TiAl3-type TaPd3: theory against experiment

Volume
- calculated, PET-OMATPES (a learned potential that was trained on r²SCAN), at its own relaxed structure and not DFT's: 15.24 Å³/atom
- calculated, RPBE: 15.86 Å³/atom
- calculated, PBE0: 15.12 Å³/atom
- calculated, hybrid DFT (HSE06): 15.1 Å³/atom
- calculated, DFT (LDA): 14.58 Å³/atom
- calculated, revPBE: 15.77 Å³/atom
- calculated, OFR2: 14.98 Å³/atom
- calculated, N12: 15.07 Å³/atom
- calculated, MS2: 14.94 Å³/atom
- calculated, DFT (r2SCAN): 15.18 Å³/atom
- calculated, vdW-DF2: 16.86 Å³/atom
- calculated, HSEsol: 14.73 Å³/atom
- calculated, DFT-PBEsol: 14.93 Å³/atom
- calculated, AM05: 14.86 Å³/atom
- measured: 15.01 Å³/atom (diffraction)

Lattice constant c
- calculated, optB86b-vdW: 8.003 Å
- calculated, r²SCAN+D3: 7.967 Å
- calculated, B3LYP: 8.108 Å
- calculated, revPBE: 8.106 Å
- calculated, r²SCAN+rVV10: 7.978 Å
- calculated, MS2: 7.954 Å
- calculated, DFT-PBEsol: 7.956 Å
- calculated, revTPSS: 7.954 Å
- calculated, hybrid DFT (HSE06): 7.986 Å
- calculated, DFT (r2SCAN): 8.006 Å
- calculated, PBE0: 7.993 Å
- calculated, DFT (LDA): 7.894 Å
- calculated, HSEsol: 7.918 Å
- calculated, DFT-PBE: 8.062 Å
- measured: 7.978 Å (diffraction)

Formation energy
- calculated, DFT (LDA): -0.541 eV/atom
- calculated, r²SCANh: -0.531 eV/atom
- calculated, revTPSS: -0.51 eV/atom
- calculated, DFT (r2SCAN): -0.481 eV/atom
- calculated, PET-OMATPES (a learned potential that was trained on r²SCAN), at its own relaxed structure and not DFT's: -0.481 eV/atom
- calculated, RPA, on the r²SCAN structure: -0.52 eV/atom
- calculated, hybrid DFT (HSE06): -0.625 eV/atom
- calculated, vdW-DF2: -0.386 eV/atom
- calculated, RPBE: -0.462 eV/atom
- calculated, MACE-MPA-0 (a learned potential that was trained on PBE), at its own relaxed structure and not DFT's: -0.489 eV/atom
- calculated, r²SCAN+rVV10: -0.494 eV/atom
- calculated, DFT-PBE: -0.479 eV/atom
- calculated, OFR2: -0.5 eV/atom
- calculated, DFT-PBEsol: -0.525 eV/atom
- measured: -144.4 kJ/mol, or -0.3742 eV/atom (formation enthalpy, direct synthesis calorimetry at 1473 K)

Lattice constant a
- calculated, DFT-PBEsol: 3.875 Å
- calculated, BLYP: 3.989 Å
- calculated, DFT (LDA): 3.844 Å
- calculated, HSE06+D3: 3.835 Å
- calculated, DFT (r2SCAN): 3.895 Å
- calculated, BEEF-vdW: 3.947 Å
- calculated, LAK: 3.964 Å
- calculated, rev-vdW-DF2: 3.903 Å
- calculated, RPBE: 3.953 Å
- calculated, r²SCANh: 3.887 Å
- calculated, optB88-vdW: 3.924 Å
- calculated, hybrid DFT (HSE06): 3.883 Å
- calculated, DFT-PBE: 3.926 Å
- calculated, PBE0: 3.89 Å
- measured: 3.88 Å (D022)
- measured: 3.89 Å (TiAl3 type (DO22))